Y2ScNi9 (R-3m), at 6 GPa by PBEsol+DMFT → largest lasting moment of a d shell in the paramagnet 0.120 μB, largest instantaneous moment of a d shell 1.013 μB, mass enhancement of the quasiparticles 1.500
Mn3Pt7 (C2/m, no. 12), under uniaxial strain of -3% in the [010] direction, other dimensions fixed by PBEsol+DMFT → largest lasting moment of a d shell in the paramagnet 3.874 μB, largest instantaneous moment of a d shell 3.986 μB
TaIrCu4 (F-43m) by PBEsol → energy of formation -0.15 eV/atom
CoInSc3 (P63/mmc, no. 194), ε_[1-100] = -1.6%, uniaxial by r2SCAN → calculated band gap 0.00 eV
Bi3In3Pd (I4mm, no. 107) by PBEsol → energy of formation -0.08 eV/atom
ZrTiAs2Se2 (C2/c) by PET-OMAD-S (machine-learned potential) → volume 18.8 Å³/atom
TiSn2 (Fddd), on the lattice of MoSn2 by PBEsol → bulk modulus 108 GPa
CGe3Si6 (Imm2, no. 44), with the lattice vectors of Sn3Si6C by optB86b-vdW → density of states within about 0.2 eV of the Fermi level 0.057 states/eV per atom
As3La4PPd2Pt2 (C2, no. 5), -1% isotropic strain within the (001) plane by r2SCAN → volume 21.9 Å³/atom
PdFeCl4 (I-4), spins parallel by r2SCAN → net moment 0.67 μB/atom
AgH4WNS4 (I-4) by HSE06+D3 → lattice constant a 7.973 Å, lattice constant c 5.870 Å, density 3.898 g/cm³, mean distance to the nearest neighbour 1.697 Å; vs experimental value: a = 7.971, c = 5.839 Å (powder diffraction)
In3KSb2Te2 (P-4m2, no. 115) by r2SCAN → energy of formation -0.50 eV/atom
Ag4Au5Sb (P3m1, no. 156), P = 4 GPa by SOGGA → calculated band gap 0.00 eV
Gd3S2F4 (I4/mmm) by WC → net moment 2.26 μB/atom
α-GeTa3, +1.5% isotropic strain within the (001) plane by PBEsol → volume 17.3 Å³/atom
AlFe3InSi3 (P-1, no. 2), (001) plane strained biaxially by +2%, remaining dimensions unchanged by evGW0@r2SCAN (remark: doubtful) → calculated band gap 0.78 eV